Calculated properties

Compound, Space group, System, Theory, Result, measured
intermetallic ScAuSn, "Pnma, no. 62", -, revTPSS, N(E) within ~0.4 eV of EF 0.577 states/eV per atom, -
Hf2NbMo3, R-3m, -2% biaxial strain in the (0001) plane, PET-MAD-S 1.6 (machine-learned potential), strain energy 14.88 meV/atom; half-trace of the in-plane stress tensor (compression negative) -6.529 GPa, -
BaMgAg2Nb2O8, P-3, -, DFT-LDA, calculated Eg (direct) 2.820 eV, -
Ag2InSbSe4, "Cccm, no. 66", -, SevenNet-0 (machine-learned potential), ΔHf -0.3 eV/atom, -
Sr2AgAuBi2, P-4m2, -2% uniaxial strain along [100], r2SCAN meta-GGA, atomic volume 30 Å³/atom, -
Sr2La2NiW2O12, "R-3m, no. 166", at a pressure of 5 GPa, DFT (PBEsol), magnetic moment per atom 0.1 Bohr magnetons per atom, "Sr2La2NiW2O12 (R-3) at ambient pressure: saturation moment per atom 0.1016 μB (powder, 2 K, SQUID saturation magnetization)"
potassium lithium zinc oxide (KLiZn3O4), "Cm, no. 8", biaxially strained by +1% in the (001) plane, HSE06 hybrid DFT, calculated Eg (direct) 3.326 eV, -
hexagonal Laves phase Mn2Co3Ge, "P6_3/mmc, no. 194", -, r2SCAN meta-GGA, a-axis lattice constant 4.769 Å; unit-cell parameter c 7.793 Å; D_calc 7.773 g/cm^3; mean nearest-neighbour distance 2.468 Å; minimum distance from Mn to its nearest neighbors 2.769 Å; maximum distance from Mn to its first-shell neighbors 2.960 Å, "a = 4.803, c = 7.739 Å (X-ray diffraction)"